* magnesium cobalt bismuth oxide (MgCo2BiO6) [R3, rhombohedral], at a pressure of 12 GPa: DFT (r2SCAN) DOS within ~0.2 eV of EF 0.354 states/eV per atom
* Nb2Cu3Ir intermetallic [P63/mmc, hexagonal]: vdW-DF2 DOS within ~0.4 eV of EF 0.897 states/eV per atom
* mercury tungsten nitride (Hg3WN4) [I-42m, tetragonal]: DFT (r2SCAN) (remark: doubtful: a label or description may not fit the structure that was computed) longest N bond length in the first coordination shell 1.881 Å
* C2H2Cl4 [P21/c, monoclinic], at a pressure of 0.5 GPa: r2SCAN+D3(BJ) V/N 17 A^3/atom
* manganese nitride (MnN) [I4/mmm, tetragonal], +2% equibiaxial strain in (100): DFT (PBEsol) V/N 9 A^3/atom
* CsCl-type RhIn [Pm-3m], +0.5% uniaxial strain along [111]: r2SCAN+rVV10 V/N 16 A^3/atom; vs lab value: unstrained RhIn (Pm-3m): volume 16.32 Å³/atom (diffraction)
* Ir4ZnGa3 intermetallic [R-3m, rhombohedral]: PET-OMat-S (machine-learned potential) V/N 14 A^3/atom
* Li2AgTaSeS3 [P1]: DFT (PBEsol) (remark: doubtful: the gap is so narrow that the bands may be inverted) electron band mass 3.07 m_0